DFT results

| Compound | Space group | System | Functional | Remark | Calculated Eg (direct) [eV] | expt. |
|---|---|---|---|---|---|---|
| monoclinic ZrAg2Sr2S5 | C2/m, no. 12 | - | optB88-vdW | - | 0.675 | - |
| Pb2HgS2I2 | C2/m | (010) surface, 4.4 Å film | DFT-r2SCAN | - | 2.719 | - |
| Mg2Zn3SSe4 | Cm | (010) surface, 8.1 Å film | DFT-HSE06 | - | 3.353 | - |
| CsAlH2 | Cmcm | (100) surface, 14.8 Å film | DFT (LDA) | doubtful: the gap is so narrow that the bands may be crossed or inverted | 0.136 | - |
| hexagonal NaO | P63/mmc, no. 194 | - | r2SCAN+D4 | - | 2.454 | - |
| Mg2C3 | Pnnm | (100) surface, 7.9 Å film | DFT (LDA) | - | 0.943 | - |
| CsAuTe | Pmma | (001) surface, 21.8 Å film | HSE03+SOC | - | 1.601 | - |
| monoclinic Hf3Se4Te2 | C2/m, no. 12 | atomically thin sheet, 2 monolayers | TM | doubtful: the gap is so narrow that the bands may be crossed or inverted | 0.290 | - |
| orthorhombic Pd2Se3 | Cmcm, no. 63 | atomically thin sheet, 3 monolayers | HSE06+D3 | - | 1.158 | - |
| AgS2 | Fmmm | sheet, 1 layer | HSE06+D3(BJ) | - | 1.472 | - |
| CdHg4Se2Te3 | R3m | (11-20) surface, 9.0 Å film | DFT-PBEsol | - | 0.693 | - |
| hexagonal MoSeTe | P63mc, no. 186 | - | HSE06@PBE | - | 1.661 | - |
| LiGaSi2O6 | C2/c | (001) surface, 7.4 Å film | HISS | - | 4.939 | - |
| tetragonal TlLi2AsS4 | I-42m, no. 121 | (100) surface plane, t_film = 16.5 Å | DFT-HSE06 | - | 2.476 | - |
| tetragonal MgCaP | I4/mmm, no. 139 | (100) surface plane, t_film = 8.2 Å | DFT-HSE06 | - | 0.767 | - |
| orthorhombic WSSe | Pnnm, no. 58 | - | HSE06+D3 | - | 1.923 | WSSe (alloy, P63/mmc): optical gap 1.77 eV (1 layer, micro-photoluminescence peak) |
| monoclinic ReMoS4 | Pm, no. 6 | atomically thin sheet, 2 monolayers | rVV10 | - | 0.504 | - |
| Al2GeS | I-42d | (110) surface, 3.9 Å film | GW (G0W0@r2SCAN) | - | 3.141 | - |
| monoclinic Al2In3N3P2 | Cm, no. 8 | (010) surface plane, t_film = 5.4 Å | HSEsol | - | 1.694 | - |
| Cs2BaCd2O4 | C2/m | - | DFT-PBEsol | - | 1.632 | - |
| LiGaO2 | I-42d | (110) surface, 4.7 Å film | DFT-HSE06 | - | 4.221 | bulk LiGaO2 (Pna21): band gap 5.6 eV (powder, optical band gap) |
| tetragonal Sc2YN3 | P4/nmm, no. 129 | (100) surface plane, t_film = 9.8 Å | DFT-HSE06 | - | 1.430 | - |
| GaAl4P4As | Imm2 | (100) surface, 3.9 Å film | r2SCAN+D3(BJ) | - | 2.543 | - |
| monoclinic AuLiS2 | C2/m, no. 12 | - | HSEsol | - | 1.794 | - |